Calculated properties

DFT (r2SCAN) gives iridium-site silver (Ag_Ir) (next to 3 Ni, 1 Ru and 6 Si) in RuIr₃Ni₂Si₃ [P3m1] (1 in 12) a substitutional energy of 1.87 eV.
MACE-MPA-0+D3(BJ) (machine-learned potential) gives a two-dimensional crystal of InGaSSe [R3m] (1 layer) an E_f of -0.50 eV/atom.
DFT (PBEsol) predicts that a neutral nitrogen self-interstitial (Nᵢ) in Ge₃N₄ [I4̄3d] (28-atom cell) has a maximum host-atom displacement of 0.479 Å.
DFT (PBE) gives Er substituting for Al in layered hexagonal AlN [P63/mmc] (1 in 16) a calculated largest gap near EF of 1.710 eV and a calculated highest occupied to lowest unoccupied eigenvalue gap of 0.000 eV. As measured, undoped AlN (phase not stated) has a band gap of 6.2 eV (extrapolated to 0 K, Varshni fit).
DFT (r2SCAN) gives NaLiTaNbO6 [R3] (remark: doubtful: it includes the strain energy of another functional's geometry) a mixing energy relative to Li₂TaNbO₆ and Na₂TaNbO₆ in the R3 structure of 17.64 meV atom⁻¹.
PET-MAD-S 1.6+D3(BJ) (machine-learned potential) predicts that a sheet of Sn5GeSi6P12 has an E_mix (reference: GeSiP₂ and SnSiP₂ sheets of the same type) of 1.575 meV atom⁻¹.
DFT (PBE) gives SnSi₅C₆ [Pm] a mh* (harmonic average over directions) of 0.553 m_e.
DFT (PBEsol) predicts that Ga substituting for Zn in NaTl-type LiZn [Fd-3m] (1 in 16) has a N(E) within ~0.4 eV of EF of 0.315 states/eV per atom.
PBE+D3(BJ) predicts that Al2PCl [Pmn21] has an E_f of -0.58 eV/atom.
DFT (PBE) predicts that In3Ga3AsP4Sb [Pm] has an atomic volume of 25.5 A^3/atom.
DFT (PBEsol) predicts that Ag₃Cd(0001) surface [P6₃/mmc] (4.7 Å film) has a N(E) within ~0.2 eV of EF of 0.352 states/eV per atom.
DFT (PBEsol) predicts that C54 TiSi2 [Fddd] has an a of 4.757 Å, a unit-cell parameter b of 8.169 Å, a c lattice constant of 8.509 Å, a mass per unit volume of 4.179 g/cm3, an average nearest-neighbor distance ⟨dNN⟩ of 2.524 Å and a minimum atomic pair distance r_min of 2.517 Å. In the lab, it shows a = 4.8, b = 8.27, c = 8.55 Å (quoted from Rosenkranz and Frommeyer, on the paper's own axes) and a density of 4 g/cm³ (orthorhombic).
DFT (PBEsol) predicts that Ga₅P₂As₂Sb [I4̄m2] (remark: without LO-TO splitting) has an ω_max(Γ) of 345 1/cm.
DFT (PBE) gives the (11-20) surface of Hf3Zr [P-6m2] (9.6 Å film) an E_vac − EF of 3.19 eV.
DFT (PBEsol) predicts that BaMoAsPO₈ [Cm] has a mass per unit volume of 4.434 g/cm3, an average nearest-neighbor distance ⟨dNN⟩ of 1.745 Å, an a of 8.341 Å, a unit-cell parameter b of 5.424 Å, a c lattice constant of 7.753 Å and a ∠(a, c) of the conventional cell of 93.93 °.
DFT (PBEsol) gives PbSi₂Ge₃(010) surface [Imm2] (6.1 Å film) an average nearest-neighbor distance ⟨dNN⟩ of 2.466 Å, a separation of the film's two opposite outermost atomic planes of 5.119 Å and a minimum atomic pair distance r_min of 2.358 Å.
DFT (PBE) gives the (100) surface of CrTaO4 [Cmmm] (6.5 Å film) an E_vac − EF of 5.09 eV.
PET-OMat-S (machine-learned potential) predicts that a neutral phosphorus-on-nitrogen antisite defect (P_N) in Ga₄NP₃ [P4̄m2] (32-atom cell, from the pure elements) has a formation energy of -0.80 eV.
DFT (r2SCAN) predicts that zinc-blende SiGe(110) surface [F4̄3m] (13.9 Å film, hydrogen-capped) has a surface energy γ relative to the bulk crystal and gas-phase H₂ of 0.239 J/m².
r²SCAN+rVV10 gives TiS(112̄0) surface [P6̄m2] (8.2 Å film) a N(E) within ~0.2 eV of EF of 0.679 states/eV per atom.
DFT (LDA) predicts that t-HfO₂ has a calculated electronic band gap of 4.46 eV. In experiments on HfO2 (monoclinic, P21/c), the band gap is 5.8 eV.
PET-OMAD-S (machine-learned potential) gives L10 AuCu(110) surface (10.1 Å film) a γ_surf of 1.42 J/m².
DFT (PBEsol) gives the (010) surface of Ga2Al3P4As [Cm] (3.9 Å film) a calculated direct band gap of 2.119 eV.
DFT (PBEsol) predicts that half-Heusler HfNiSi(110) surface (4.0 Å film) has a calculated electronic band gap of 0.20 eV.